First-principles data

| crystal | space group | system | lab value | theory | remark | result |
|---|---|---|---|---|---|---|
| orthorhombic Al₄CO₄ (aluminum tetraoxycarbide) | Cmc2₁, no. 36 | +1% equibiaxial strain in (001) | unstrained Al4CO4 (Cmc21): volume = 12.46 Å³/atom (diffraction) | MS-PBEl | - | volume per atom 12.8 Å3/atom |
| trigonal SrLaAu₂P₂ | P-3m1, no. 164 | uniaxially strained by -2.4% along [11-20] | - | PBEsol | - | volume per atom 21.9 Å3/atom |
| TiMoN | Imma | - | - | HSE06 | - | volume per atom 11.8 Å3/atom |
| Ni3AuIn8 | Pm-3m | - | - | PET-OMAD-S (machine-learned potential) | - | transverse wave speed cT in a polycrystalline solid 1.937 km s⁻¹; Debye characteristic temperature from elastic data 237.6 K |
| tetragonal Ba₂SrInC | P4/mmm, no. 123 | - | - | HSE06 | - | density of electronic states g(E) within roughly 0.2 eV on either side of the Fermi level 1.363 states/eV per atom |
| tetragonal CaCu₂SiP | I4mm, no. 107 | - | - | optB88-vdW | - | volume per atom 16.2 Å3/atom |
| CaPd2AgZn2 | P-3m1 | - | - | BEEF-vdW | - | incompressibility 60 GPa |
| rhombohedral CaMnF₆ | R-3, no. 148 | +1% equibiaxial strain in (0001) | - | HSE06 | - | magnetization M 0.38 μB/atom |
| tetragonal MnGa₂S₄ (manganese thiogallate) | I-4, no. 82 | - | - | HSE06 | without LO-TO splitting | maximum zone-center phonon frequency (no LO-TO splitting) 358 cm^-1 |
| orthorhombic Cu₂CdGeS₂Se₂ | Fmm2, no. 42 | - | - | PBEsol | - | volume per atom 20.9 Å3/atom |
| rhombohedral lead zirconate | R3c, no. 161 | - | - | LDA (VWN) | - | theoretical Eg 2.95 eV |
| monoclinic ordered In₀.₇₅Al₀.₂₅Sb₀.₅As₀.₅ | C2, no. 5 | pressure: 1.5 GPa | - | r2SCAN | - | volume per atom 29.3 Å3/atom |
| rhombohedral PbRhF₆ | R-3, no. 148 | - | - | SevenNet-l3i5 (machine-learned potential) | - | incompressibility 18 GPa |
| Li2AcBSeS3 | Cm | - | - | PBEsol | - | volume per atom 19.0 Å3/atom |
| trigonal MgCdZn₄S₆ | P3m1, no. 156 | - | - | HSE06 | - | theoretical Eg^dir 2.864 eV |
| Cs3KRb2Au3Br3 | Cm | - | - | PBEsol | - | electron effective mass 0.39 m_0 |
| tetragonal Cu₈Al | I4/mmm, no. 139 | - | - | PBEsol+SOC | - | density of electronic states g(E) within roughly 0.2 eV on either side of the Fermi level 0.309 states/eV per atom |
| cubic N₂H₈AtCl | F-43m, no. 216 | - | - | r2SCAN+D4 | - | ΔHf -0.56 eV per atom |
| hexagonal MgTi₅ | P-6m2, no. 187 | pressure: 5 GPa | - | r2SCAN | - | density of electronic states g(E) within roughly 0.2 eV on either side of the Fermi level 0.839 states/eV per atom |
| ilmenite-type zinc metasilicate | - | pressure: 5 GPa | - | HISS | - | theoretical Eg 7.46 eV |
| rhombohedral Zn₂Ga₂O₅ | R3m, no. 160 | - | - | r2SCAN | - | volume per atom 10.9 Å3/atom |
| InAlSb2 | P3m1 | +4.5% biaxial strain in the (11-20) plane, other dimensions held | - | HSE06 | doubtful: the gap is so narrow that the bands may be crossed or inverted | theoretical Eg 0.12 eV |
| tetragonal Zr₂Ge | I4/mcm, no. 140 | - | - | HISS+SOC | - | volume per atom 19.8 Å3/atom |
| tetragonal Sr₂SeH₂ | I4/mmm, no. 139 | - | - | HSE06 | - | theoretical Eg 3.10 eV |